DFT results

According to PBEsol, the (110) facet of SiO₂ (silica) (I-4, #82) (18.8 Å film) has a computed smallest direct gap of 3.825 eV. Experimentally, bulk SiO2 (P42/mnm) has an optical gap of 8.75 eV (single crystal, 290 K, optical absorption threshold).